Zr2RhHg intermetallic (space group P4/mmm)
functional: optB86b-vdW
remark: doubtful: it relaxed to a cell whose proportions differ from the given one's by over 8%
computed band gap: 0.00 eV

1T-VSe2, +1.6% biaxial strain in the (0001) plane
functional: r²SCAN+D3(BJ)+SOC
computed band gap: 0.00 eV

Rh2ZnIn (space group P4/mmm), +2% biaxial strain in the (110) plane, other dimensions held
functional: HSE06
computed band gap: 0.00 eV

GaLi2BTe4 (space group I-4)
functional: PBEsol0
computed band gap: 2.89 eV

TiZrNSe (space group R3m)
functional: PBEsol+DMFT
computed band gap: 0.00 eV

ScNbO4 (scandium niobium oxide) (space group Cmc21), +2.4% biaxial strain in the (001) plane
functional: HSE06
computed band gap: 4.36 eV
measured: unstrained ScNbO4 (monoclinic wolframite-type, P2/c): band gap = 4.8 eV (powder, UV-vis diffuse reflectance)

Sr2PtGe (strontium platinum germanide) (space group Amm2)
functional: r2SCAN
computed band gap: 0.00 eV

Ti2ZnIn intermetallic (space group P4/mmm)
functional: r²SCAN+rVV10
computed band gap: 0.00 eV

Sn2PtS3Se3 (space group Cm)
functional: HSE06
computed band gap: 1.68 eV

L10 NiFe (space group P4/mmm)
functional: HSE06
remark: doubtful: it relaxed to a cell whose proportions differ from the given one's by over 8%
computed band gap: 0.00 eV

Zr2Mo3Ir (space group R-3m), +4.5% shear strain between [11-20] and [1-100]
functional: r²SCAN+SOC
computed band gap: 0.00 eV

zinc-blende InSb (space group F-43m), +1.2% uniaxial strain along [110]
functional: HISS+SOC
computed band gap: 0.41 eV
measured: unstrained InSb (sphalerite, F-43m): band gap = 0.17 eV (300 K, direct)

CsFeF6 (cesium iron fluoride) (space group R-3m)
functional: B3LYP
computed band gap: 4.12 eV

calcite CaCO3 (space group R-3c), at 7.5 GPa
functional: HSE06
computed band gap: 7.22 eV

MoSeTe (space group R3m), +3% biaxial strain in the (0001) plane
functional: HSE06
computed band gap: 0.80 eV

ScPd2ZnGa2 (space group P-3m1)
functional: r²SCAN+D3(BJ)
computed band gap: 0.00 eV